- CClN in R3m: LDA volume 17 Å³/atom [experimental value: CClN (Pmmn): volume = 21.63 Å³/atom (diffraction)]
- Mg2CuScS4 (magnesium copper scandium sulfide) in I-42m: PBEsol volume 21 Å³/atom
- intermetallic Ru4Co2MnNi in Amm2: PET-OMat-S (machine-learned potential) volume 12 Å³/atom
- W4BC in P2/c: CHGNet 0.3.0 (machine-learned potential) volume 13 Å³/atom
- YCuSi (yttrium copper silicide) in P6_3/mmc: rev-vdW-DF2 volume 19 Å³/atom [experimental value: volume = 18.49 Å³/atom (diffraction)]
- S in C2/c: SevenNet-0+D3(BJ) (machine-learned potential) volume 26 Å³/atom [experimental value: volume = 25.31 Å³/atom (163 K, diffraction)]
- Pb5CdS6 in P-3m1, at 2 GPa: PET-MAD-S 1.6 (machine-learned potential) volume 25 Å³/atom
- CsAuS2O8 in P-1: MACE-MPA-0 (machine-learned potential) volume 18 Å³/atom [experimental value: CsAuS2O8 (P21/c): volume = 16.11 Å³/atom (diffraction)]
- Ti4TaC5 (titanium tantalum carbide) in I4/m, at p = 15 GPa: LDA volume 9 Å³/atom
- BeZn6S7 (beryllium zinc sulfide) in R3m: PET-OMat-S (machine-learned potential) volume 19 Å³/atom
- LaLuO3 in Pnma: SevenNet-0 (machine-learned potential) volume 15 Å³/atom
- C10H12O8 in P-1, at p = 2 GPa: r²SCAN+D3(BJ) volume 8 Å³/atom [experimental value: C10H12O8 (P-1) at ambient pressure: volume = 9.75 Å³/atom (110 K, diffraction)]